La2O3 in R-3 | DFT (r2SCAN) | mean atomic volume: 18.9 Å³/atom [experiment: La2O3 (Ia-3): volume 18.62 Å³/atom (diffraction)]
Pd6WTa in Pmm2 | DFT (r2SCAN) | mean atomic volume: 15.0 Å³/atom
NbPt2Ge in Pmma | DFT (r2SCAN) | mean atomic volume: 16.6 Å³/atom
KPd2P3O12 in R-3 | DFT (r2SCAN) | mean atomic volume: 12.1 Å³/atom
RbCs2PO4 in Imm2 | DFT (r2SCAN) | mean atomic volume: 21.7 Å³/atom
Bi3Ba8AsBr4 in R-3m | r²SCAN+rVV10 | mean atomic volume: 41.4 Å³/atom
Ni3MgP2 in C2/m | DFT (r2SCAN) | mean atomic volume: 12.5 Å³/atom
PdKAsS4 in I4/mcm | r²SCAN+rVV10 | mean atomic volume: 26.8 Å³/atom
Cu6BaAs4 in I4/mmm | DFT (r2SCAN) | mean atomic volume: 17.9 Å³/atom
Au2La in I4_1/amd | DFT (r2SCAN) | mean atomic volume: 25.3 Å³/atom
PaCs4O5 in I4 | r²SCAN+rVV10 | mean atomic volume: 23.8 Å³/atom
BaLa(BO3)2 in C2/c | DFT (r2SCAN) | mean atomic volume: 14.6 Å³/atom